Computed values

Formula & Symmetry & Case & Method & Remark & Result & observed \\
\hline
body-centered tetragonal ZnO & - & (001) in-plane biaxial strain of +0.5% & HSE06@PBE & - & computed band gap 2.45 eV & unstrained ZnO (phase not stated): band gap = 3.4 eV (bulk, experimental value) \\
CsTe$_2$O$_6$ & No. 166 & - & DFT (PBE) & - & lattice constant a 7.430 Å; lattice constant c 18.52 Å; density 5.447 g/cm³; mean distance to the nearest neighbour 2.111 Å & a = 7.279, c = 18.3 Å (298 K, diffraction) \\
TaAs & P-6m2 & - & MS2 & - & computed band gap 0.00 eV & - \\
Li$_3$PS$_4$ & No. 121 & uniaxial [110] strain of +2% & DFT (r2SCAN) & doubtful & hole mass (harmonic mean over directions) 1.315 m_e & - \\